GGA-PBEsol gives hexagonal CsVBr$_{3}$ (cesium vanadium bromide) (P6$_{3}$/mmc) (under biaxial strain of +4.5% in the (10$\bar{1}$0) plane) (remark: not the ground state) a net magnetization of 0.60 μB/atom. PET-OMAD-S (machine-learned potential) gives normal spinel Mg2TiO4 (Fd-3m) (at 7.5 GPa) a cell volume per atom of 10.1 A^3/atom. MACE-MPA-0 (machine-learned potential) gives a 2D form of V$_{2}$MoO$_{8}$ (vanadium molybdenum oxide) (ε$_{xx}$ = +1%, other strain components zero, x ∥ shortest lattice vector) a strain-induced change in total energy of 0.932 meV per atom and a σ$_{2D}$ (uniaxial, tensile positive) of 0.966 N/m. GW (G0W0 from PBE) predicts that hexagonal dilithium peroxide ([11$\bar{2}$0] axis strained uniaxially by +1%) has a calculated band gap E$_{g}$ of 5.31 eV. As measured, unstrained LiO (P63/mmc) has an optical gap of 3.0 eV (powder, 295 K, UV/Vis diffuse reflectance). PET-OMAD-S (machine-learned potential) gives TaSiC2 (R3m) (remark: without LO-TO splitting) a highest optical phonon frequency at Γ of 751 1/cm. GGA-PBEsol predicts that Mo3P (I-42m) (-2.4% biaxial strain in the (001) plane) has a near-Fermi-level density of states (DOS, window half-width ≈ 0.4 eV) of 0.666 states/eV per atom, a strain-induced change in total energy of 25.51 meV per atom and a mean in-plane stress (negative in compression) of -12.08 GPa. SevenNet-0 (machine-learned potential) predicts that corundum-type gallium sesquioxide has an E − E(C2/m) of 33.86 meV per atom. GGA-PBEsol predicts that MoTaW2 (Cmm2) (on the lattice of TiTaW2) has a near-Fermi-level density of states (DOS, window half-width ≈ 0.2 eV) of 0.393 states/eV per atom, a mean carrier speed at the Fermi energy of 7.271 10⁵ m/s, an unscreened plasma energy averaged over polarisation directions of 6.772 eV and an orientationally averaged ρλ figure of merit of 9.579 10⁻¹⁶ Ω m². GGA-PBEsol gives cotunnite hafnium(IV) oxide (Pnma) a cell volume per atom of 9.8 A^3/atom. In experiments on HfO2 (P21/c), the volume is 11.53 Å³/atom (diffraction). SevenNet-0 (machine-learned potential) gives Mg6N2PSb (P4/mmm) (-1.2% uniaxial strain along [110]) a cell volume per atom of 15.6 A^3/atom. EAM (force field) predicts that orthorhombic Pt-Cu compound PtCu$_{4}$ (Immm) (remark: doubtful: it relaxed to a cell whose proportions differ from the given one's by over 8%; without LO-TO splitting) has a highest optical phonon frequency at Γ of 270 1/cm. GGA-PBE predicts that a 2D form of Co1 Sb2 Te4 (-0.75% in-plane biaxial strain) has a spin polarization near the Fermi level of 62.34 %, a largest single-site spin moment (m$_{max}$) of 0.899 Bohr magnetons, a strain-induced change in total energy of 0.895 meV per atom and an average in-plane stress (tensile positive) of -0.897 N/m.